Calculated properties

Sb<sub>2</sub>O<sub>5</sub> (C2/c) by r2SCAN -> cell parameter a 12.697 Å, cell parameter along the b axis 4.807 Å, lattice constant c 5.447 Å, angle β between lattice vectors a and c 103.74 deg [observed: a = 12.65, b = 4.78, c = 5.42 Å (powder, X-ray diffraction, on the paper's own axes)]
rock-salt BaTe (Fm-3m) by rVV10 -> cell parameter a 7.063 Å [observed: a = 6.99 Å (rock-salt, 298 K)]
HfPtSn (F-43m) by optB88-vdW -> cell parameter a 6.373 Å [observed: a = 6.31 Å (diffraction)]
A15 Ti3Ir (Pm-3n) by PBE0 -> cell parameter a 4.990 Å [observed: a = 5.012 Å (A15)]
KBO<sub>2</sub> (R-3c) by optB86b-vdW -> cell parameter a 12.799 Å, lattice constant c 7.124 Å [observed: a = 12.76, c = 7.34 Å (X-ray diffraction)]
rock-salt TiC by RPBE -> cell parameter a 4.359 Å [observed: a = 4.328 Å (face-centred cubic)]
orthorhombic SmCrO<sub>3</sub> by optB88-vdW -> cell parameter a 5.558 Å, cell parameter along the b axis 7.656 Å, lattice constant c 5.352 Å [observed: a = 3.812 Å (perovskite, cubic or pseudocubic perovskite cell, on the paper's own axes)]
pyrite-type NiSe<sub>2</sub> by OFR2 -> cell parameter a 5.861 Å [observed: a = 5.96 Å (pyrite)]
columbite NiNb<sub>2</sub>O<sub>6</sub> by MS2 -> cell parameter a 14.034 Å, cell parameter along the b axis 5.679 Å, lattice constant c 5.005 Å [observed: a = 14.032, b = 5.687, c = 5.033 Å (diffraction, on the paper's own axes)]
orthorhombic ZnSiN<sub>2</sub> (Pna2<sub>1</sub>) by r2SCAN+D4 -> cell parameter a 5.220 Å, cell parameter along the b axis 6.235 Å, lattice constant c 5.008 Å [observed: a = 5.246, b = 6.28, c = 5.022 Å (powder XRD, on the paper's own axes)]
Na<sub>2</sub>ZnGe<sub>2</sub>S<sub>6</sub> (Cc) by RPBE (remark: it relaxed far from the starting structure) -> cell parameter a 7.696 Å, cell parameter along the b axis 12.750 Å, lattice constant c 12.104 Å, angle β between lattice vectors a and c 104.19 deg
Tm<sub>2</sub>CdS<sub>4</sub> thiospinel by OFR2 -> cell parameter a 11.035 Å [observed: a = 11.1 Å (spinel)]